Simulation summary

GeSi2O6 [C2], -3% uniaxial strain along [100] | PBE | volume: 13 Å³ per atom
Ga₅AlN₆ [P3m1], biaxially strained by +0.8% in the (0001) plane | PBEsol | volume: 11 Å³ per atom
WC-type TaC [P-6m2] | PBEsol | volume: 11 Å³ per atom [measured: TaC (Fm-3m): volume = 11.04 Å³/atom (diffraction)]
HfTiGeSi₃ [C2], uniaxially strained by -0.5% along [100] | PBEsol | volume: 15 Å³ per atom